First-principles data

LDA predicts that neutral interstitial Ca in CaN₂Sn (#122) (32-atom host supercell) has a calculated max. energy gap near EF of 0.979 eV and a calculated occupied-unoccupied gap of 0.979 eV. As measured, undoped CaN2Sn (R-3m) has a band gap of 2.3 eV (UV-vis diffuse reflectance). r²SCAN gives the (010) surface of Ge₂La₃Ni₂ (#71) (thickness t = 8.6 Å) a γ_surf of 1.13 J/m2. GGA-PBEsol gives Ni on the Rh site in NaRhSe₂ (#166) (1 of 7 replaced) a ΔE_sub of 0.74 eV. rMS-RPBEl predicts that TiAl3 (I4/mmm) has a density of states within about 0.4 eV of the Fermi energy of 0.384 states/eV per atom. HSE06+D3(BJ) gives a neutral Ti-on-Zr antisite (site 2 of 2) in Hf₂S₁₀TiZr₂ (#8) (30 atoms per supercell, pure elements as reference) (remark: doubtful: it includes the strain energy of another functional's geometry) a formation enthalpy of 1.13 eV. HSE06+D3 predicts that a two-dimensional crystal of ClScSe (#59) (3 ML) has a calculated Eg^dir of 2.467 eV and an orientationally averaged effective hole mass (harmonic average) of 0.357 mₑ. HSE predicts that the (11-20) surface of ordered Sc₀.₄In₀.₆N (#160) (thickness t = 3.5 Å) has a calculated energy band gap of 2.24 eV. r²SCAN+SOC gives Li on the Hf site in Co₂HfSi₂ (#139) (1 of 5 replaced) a density of states within about 0.4 eV of the Fermi energy of 0.432 states/eV per atom.